Computed values

formula, symmetry, case, method, volume [A^3/atom], expt.
PtThO4, "P2_12_12, No. 18", -, r²SCAN+rVV10, 13.6, -
AsS3, P6, -, vdW-DF-cx, 28.5, -
Tl2BaSe2, "P-3m1, No. 164", -, DFT-r2SCAN, 35.9, -
MnPtF6, "R-3, No. 148", -, DFT-r2SCAN, 13.3, volume = 13.30 Å³/atom (diffraction)
Li2LuBe2As3, "R-3m, No. 166", -, r²SCAN+rVV10, 16.5, -
KMnO2, Pmmn, -, r²SCAN+U+rVV10, 13.0, -
Ag2FeI4, "I-42m, No. 121", -, r²SCAN+U+rVV10, 35.7, -
MgOs2Si2, I4/mmm, -, r²SCAN+rVV10, 15.8, -
CsAlSnSe3, "Cmc2_1, No. 36", -, DFT-PBE, 33.4, -
Li2HgSI2, "Cmc2_1, No. 36", -, r²SCAN+rVV10, 29.3, -
Cr4FeBe7, "P-3m1, No. 164", -, DFT-r2SCAN, 9.8, -
MoZnB, "Cmcm, No. 63", -, DFT-r2SCAN, 11.6, -
KHgBi, "P6_3mc, No. 186", nonmagnetic calculation, DFT-HSE06, 37.7, -
V4SiB4, "Immm, No. 71", -, DFT-PBE, 9.4, -
NiPtZn2, "Pbcm, No. 57", nonmagnetic calculation, r²SCAN+rVV10, 13.0, -
HfNiZn, P-62m, -, DFT-PBE, 15.4, -
KBaMnIO6, "F-43m, No. 216", -, r²SCAN+U, 13.4, -
BaTiSe3, "P6_3/mmc, No. 194", -, r²SCAN+rVV10, 25.7, -
rock-salt CsF, Fm-3m, -, r²SCAN0, 26.8, volume = 27.11 Å³/atom (diffraction)
K2Tl2Al3F13, "P2_1/c, No. 14", -, r²SCAN+rVV10, 14.1, -
CoGeF6, "R-3, No. 148", -, r²SCAN+U, 11.9, -
RbEuF3, "Pnma, No. 62", -, DFT-PBE, 21.2, -
Ba3Zr2O7, "I4/mmm, No. 139", -, r²SCAN+rVV10, 15.9, -
KInBi2, "I4/mmm, No. 139", -, DFT (LDA), 30.9, -